Simulation summary

HgK [P$\bar{1}$, No. 2], +3% biaxial strain in the (001) plane by PBEsol → cell parameter a 6.752 Å, lattice constant b 6.890 Å, length of lattice vector c 6.895 Å, crystallographic density D$_{x}$ 5.357 g cm⁻³, mean nearest-neighbour (NN) spacing 3.262 Å, smallest first-neighbour distance of potassium 3.517 Å [measured: HgK (P-1): a = 6.59, b = 6.76, c = 7.06 Å (X-ray diffraction, on the paper's own axes); unstrained HgK (HgK type, triclinic, P-1): density 5.47 g/cm³]
Pt$_{2}$NiRu [P4/mmm, No. 123] by PET-OMat-S (machine-learned potential) → frequency of the lowest Γ-point optical mode (negative values denote imaginary frequencies) 106.3 cm^-1
MnCdTe$_{2}$ [R$\bar{3}$m, No. 166] by MACE-MPA-0 (machine-learned potential) → Hill shear modulus 18.63 GPa, E$_{VRH}$ 49.35 GPa, elastic stiffness c11 70.09 GPa, elastic stiffness c12 27.61 GPa, elastic stiffness c13 37.97 GPa, elastic stiffness c33 76.55 GPa
SrZn2P2 [P-3m1] by HSE06 → calculated minimum direct band gap 1.813 eV [measured: smallest direct gap 1.89 eV (powder, diffuse reflectance)]